DFT results

- Tl2SnI6 (Fm-3m): DFT (PBEsol) volume 38 Å³ per atom
- AlIn₃GaN₅ (R3m), -1.5% [11-20] uniaxial strain: r2SCAN meta-GGA volume 14 Å³ per atom
- SrNiF6 (R-3): PET-OMAD-S (machine-learned potential) volume 14 Å³ per atom [lab value: SrNiF6 (R-3m): volume 12.02 Å³/atom (diffraction)]
- ZrMnY₂S₆ (R3), -1.6% (10-10) biaxial strain: r2SCAN meta-GGA volume 23 Å³ per atom